compound; space group; case; theory; result; experiment
CoNiB; Fdd2; -; PBEsol+SOC; electronic density of states near the Fermi level (within about 0.4 eV) 0.888 states/eV per atom; -
Hf4TaSe10; P-1; -; HSEsol; electronic density of states near the Fermi level (within about 0.4 eV) 0.219 states/eV per atom; -
FeAl2Cd4; C2/m; -; LAK; "reflectivity R(λ = 589 nm) 66.51 %; index of refraction n for 589 nm light 3.179; extinction coefficient κ (λ = 589 nm) 4.529; index of refraction n for 193 nm light 0.428; extinction coefficient κ (λ = 193 nm) 1.956"; -
RhPt; I41/amd; (110) surface, 9.5 Å film; HSE06; WF 5.10 eV; -
Pd5Au; Cmmm; -; EAM (force field); bulk modulus K 185 GPa; -
TiW2AgAl5; Fmm2; (010) surface, 13.5 Å film; PBEsol; electronic density of states near the Fermi level (within about 0.2 eV) 0.703 states/eV per atom; -
β-UCdO4; -; -; r2SCAN; volume per atom 14.3 A^3/atom; volume 14.09 Å³/atom (diffraction)
Ge2TeS3; C2; -; HSE06; conduction-band effective mass 0.84 mₑ; -
AuSn4Sb; C2/c; (001) facet, 8.8 Å slab; PBEsol; "average nearest-neighbor distance ⟨d_NN⟩ 2.813 Å; film thickness t from the outermost nuclear positions 7.112 Å; shortest interatomic distance 2.701 Å"; -
PtAuMg2; R-3m; -; r2SCAN; "unit cell dimension a 3.034 Å; lattice parameter c 25.72 Å; crystal density 10.71 g/cm^3; average nearest-neighbor distance ⟨d_NN⟩ 2.733 Å; mean separation ⟨d⟩ between magnesium and its 12 closest neighbors 2.901 Å"; -
FeCoZn; -; (110) film, about 10 Å thick, with Ir for the outermost Co; r2SCAN; computed bandgap energy 0.00 eV; -
Ga3Al2PSb4; R3m; (11-20) facet, 8.5 Å slab; r2SCAN+SOC; conduction band minimum below the vacuum level 4.00 eV; -
CdGa2SnO6; C2/c; (001) facet, 8.3 Å slab; r2SCAN; E_vac − E_VBM 6.40 eV; -
FeCl3; P1; iron-site manganese (Mn_Fe) (site 1 of 2), 1 of 8 replaced; DD-r2SCANH; "computed maximum gap around the Fermi energy 2.803 eV; computed energy gap between occupied and unoccupied states 2.803 eV; M_tot per cell 1 Bohr magnetons; maximum local spin moment 4.049 Bohr magnetons"; -
La3GeSe2; Immm; neutral lanthanum vacancy (V_La) (site 2 of 2), 30-atom cell, chemical potentials of the pure elements; r2SCAN; defect formation energy 3.75 eV; -
Sc2Hf2PdPt11; I4/mmm; -; MACE-MPA-0 (machine-learned potential); E_form -1.09 eV per atom; -